hybrid DFT (HSE06) run on NiPtF6 (R-3, No. 148) finished: lowest zone-center optical phonon frequency (negative if imaginary) = 136.3 1/cm
BEEF-vdW run on Ir2Cd3 (P-3m1, No. 164) finished: density of states within about 0.2 eV of the Fermi energy = 0.745 states/eV per atom, Hill shear modulus = 20.11 GPa, E_VRH = 56.66 GPa, elastic modulus C11 = 137.2 GPa, elastic modulus C12 = 111.3 GPa, elastic modulus C13 = 51.72 GPa
DFT (PBEsol) run on BaCd2Ge2 (I4/mmm) (remark: doubtful) finished: ρ0 × λ (∥ c) = 21.09 10⁻¹⁶ Ω m²
DFT (PBEsol) run on K2LaYO4 (P2/m, No. 10) finished: calculated bandgap = 3.51 eV
DFT (PBEsol) run on YbHgSn (P63mc), +1% biaxial strain in the (0001) plane (remark: without LO-TO splitting) finished: maximum zone-center phonon frequency (no LO-TO splitting) = 136 1/cm
hybrid DFT (HSE06) run on AuZn2Al6 (P-62m, No. 189) (remark: without LO-TO splitting) finished: maximum zone-center phonon frequency (no LO-TO splitting) = 297 1/cm
DD-RSH-CAM run on InAl3SbAs3 (P3m1, No. 156), -3% (10-10) biaxial strain finished: calculated bandgap = 0.99 eV
DFT (PBEsol) run on In5GaAlAsSb6 (Cm, No. 8) finished: incompressibility = 46 GPa
DFT (PBEsol) run on Mg2ZrO4 (C2/m, No. 12) finished: calculated bandgap = 3.86 eV
hybrid DFT (HSE06) run on KSeO4 (P-1, No. 2) finished: highest zone-center phonon frequency of the computed cell = 987.2 1/cm
DFT (LDA) run on TaNb2Se6H3 (Cm) finished: E_form = -0.87 eV per atom
DFT (PBEsol) run on NbSi (P213) finished: E_form = -0.54 eV per atom
r2SCAN-L run on Zr2Ru (P-3m1) finished: mean atomic volume = 19.0 A^3/atom
hybrid DFT (HSE06) run on SnGeSi (Imm2, No. 44) finished: calculated bandgap = 0.59 eV
rSCAN run on Cs3FI2 (P-3m1) finished: calculated direct gap Eg,dir = 4.256 eV
r2SCAN+D3(BJ) run on AlSCl (R3m, No. 160) finished: lowest zone-center optical phonon frequency (negative if imaginary) = 82.60 1/cm, directionally averaged lattice thermal conductivity κL at 300 K = 8.497 W/(m K), lattice thermal conductivity perpendicular to the c axis at 300 K = 11.99 W/(m K), directionally averaged lattice thermal conductivity at 300 K without isotope scattering = 8.733 W/(m K)
hybrid DFT (HSE06) run on Mo2AlC (R-3m, No. 166) finished: calculated bandgap = 0.00 eV
WC run on LiGaSe2 (I-42d) finished: mean atomic volume = 23.4 A^3/atom; vs experiment: LiGaSe2 (Pna21): volume = 22.98 Å³/atom (diffraction)
hybrid DFT (HSE06) run on PdCu7 (Fm-3m, No. 225) finished: E_form = -0.08 eV per atom
DFT (PBEsol) run on BeCdGeO4 (I-4, No. 82) finished: mean atomic volume = 12.0 A^3/atom
DFT (PBEsol) run on AgNbO3 (R-3c) finished: lowest zone-center optical phonon frequency (negative if imaginary) = -170.8 1/cm
MACE-MPA-0 (machine-learned potential) run on CaTlSbBr2Cl4 (C2), +1.5% uniaxial strain along [001] finished: E_strained − E_unstrained = 0.251 meV atom⁻¹, uniaxial stress σ (positive in tension) = 0.149 GPa
DFT (r2SCAN) run on MnPd2Cu (Fm-3m, No. 225) finished: density of states within about 0.2 eV of the Fermi energy = 0.204 states/eV per atom, Fermi velocity averaged over the Fermi surface = 8.634 10⁵ m/s, spin polarization ratio near the Fermi energy = -5.42 %, maximum site-projected spin moment = 4.219 Bohr magnetons
DFT (PBEsol) run on Fr2CsRbPt2H4 (Amm2, No. 38) finished: E_form = -0.26 eV per atom